When rock-salt RbH in Fm-3m (+1.5% biaxial strain in the (001) plane) is calculated with DFT (PBEsol), the volume is 26.5 Å³/atom. In the lab, unstrained RbH (Fm-3m) shows a volume of 27.35 Å³/atom (298 K, diffraction).